First-principles data

Crystal, Symmetry, System, Theory, Result, measured
Zn2SSe, "P3m1, #156", +1% isotropic strain within the (0001) plane, PBE+D3(BJ), CBM effective mass 0.15 mₑ, -
CuAl, "P4/nmm, #129", -, RPBE, cell volume per atom 14 Å^3/atom, CuAl (C2/m): volume = 14.03 Å³/atom (diffraction)
AlGaIn4P6, "Cm, #8", shear strain of +3.38% between the [001] and [010] directions, DFT-PBE, calculated VBM–CBM gap 1.0 eV, -
PbSi3C2Ge2, "R3m, #160", -, DFT (LDA), N(E) within ~0.2 eV of E_F 0.207 states/eV per atom, -